Ba3IrO7(100) in P4/mbm, #127, 11.6 Å film | SevenNet-0 (machine-learned potential) | surface formation energy: 0.38 J/m²
SnGe5Si8 in R3m, #160, neutral Sn_Ge center (site 1 of 5), 42-atom cell, from the pure elements | DFT (r2SCAN) | energy of formation: 0.46 eV
V6Cr5Al in C2/m, #12, Mn_V center (next to 1 Al, 7 Cr and 6 V), 1 in 12 | MACE-MPA-0 (machine-learned potential) | ΔE_sub: 0.04 eV
BaCaSn, (001) film, about 10 Å thick, with Mg for the outermost Ba | HISS | theoretical minimum vertical band gap: 0.947 eV
HfNi8 in I4/mmm | HISS | DOS within ~0.2 eV of E_F: 0.262 states/eV per atom | spin polarization ratio near the Fermi energy: -34.78 % | maximum local spin moment: 0.717 μB
V2W5 in C2/m | hybrid DFT (HSE06) | theoretical bandgap energy: 0.00 eV
platinum pernitride (PtN2), thin (001)-oriented layer, about 12 Å thick, with Sb for the outermost N | DFT-PBEsol | mean nearest-neighbour (NN) spacing: 1.809 Å | z_max − z_min of the atomic positions: 12.58 Å | distance from a substituent to the closest unsubstituted atom of the slab: 2.133 Å
CsKS(100) in P4/nmm, #129, 12.6 Å film | HSEsol (remark: doubtful: it includes the strain energy of another functional's geometry) | surface formation energy: 0.25 J/m²
MgPtZn in F-43m, #216 | SevenNet-l3i5 (machine-learned potential) | Hill-averaged shear modulus G_H: 11.32 GPa | Hill-averaged Young's modulus: 32.66 GPa | elastic stiffness c11: 111.8 GPa | elastic stiffness c12: 85.45 GPa | elastic stiffness c44: 10.23 GPa | VRH Poisson's ratio: 0.442
Au3Cu2Zn3 in P-62m, #189, Ga_Au center, 1 in 9 | hybrid DFT (HSE06) (remark: doubtful: the k-mesh, or the interpolation on it, may be too coarse) | ΔE_sub: 0.23 eV
silver sulfite (Ag2SO3) in P21/c, #14, Sb_S center, 1 in 8 | DFT (r2SCAN) | a-axis lattice constant: 4.607 Å | lattice constant b: 7.978 Å | cell parameter along the c axis: 10.43 Å | mean dopant-site bond length (CN = 3): 1.934 Å | per-atom volume change ΔV/V_0: 1.327 %
RhAl3 in P42/mnm, #136, Ge_Al center (2-fold site), 1 in 24 | BEEF-vdW (remark: doubtful: it includes the strain energy of another functional's geometry) | ΔE_sub: 0.93 eV
Rh5Pt2 in I4/mmm, (100) surface, 6.7 Å film | DFT (r2SCAN) | surface formation energy: 2.42 J/m²
WMo3S6Te2 in Pm, neutral H interstitial, 24-atom cell | r2SCAN+rVV10 | maximum host-atom displacement: 0.070 Å
La3Pd2Ni7 in C2/m, #12 | HSE12 | DOS within ~0.4 eV of E_F: 0.324 states/eV per atom
Ca2AgGa5 in P21/m, #11, neutral V_Ag center, 32-atom cell, from the pure elements | DFT-PBEsol | energy of formation: 0.90 eV
TiPt7 in C2/m, Mg substituting for Ti, 1 in 4 | DFT (r2SCAN) | ΔE_sub: 1.10 eV
PbSnSSe in P21/m, (010) surface, 6.3 Å film | DFT (LDA) | valence band maximum below the vacuum level: 4.80 eV
CaZrV2O8(100) in I-4m2, #119, 3.5 Å film | GW (G₀W₀@r2SCAN) | theoretical bandgap energy: 6.24 eV
PuRu in Pm-3m, #221 | DFT-PBEsol (remark: doubtful) | V/N: 18.2 Å³ per atom [expt.: volume 19.03 Å³/atom (diffraction)]
PtIn5(100) in P21/m, #11, 8.3 Å film | DFT-PBEsol | DOS within ~0.4 eV of E_F: 0.476 states/eV per atom
Ag2Au6InSb in C2, #5 | vdW-DF-cx | V/N: 18.2 Å³ per atom
MoAl5 in P6322, #182, Ge_Al center (site 2 of 3), 1 in 30 | DFT (r2SCAN) | ΔE_sub: 0.65 eV
beta-silver aluminate(100), 13.4 Å film | DFT (r2SCAN) | electron affinity χ: 4.58 eV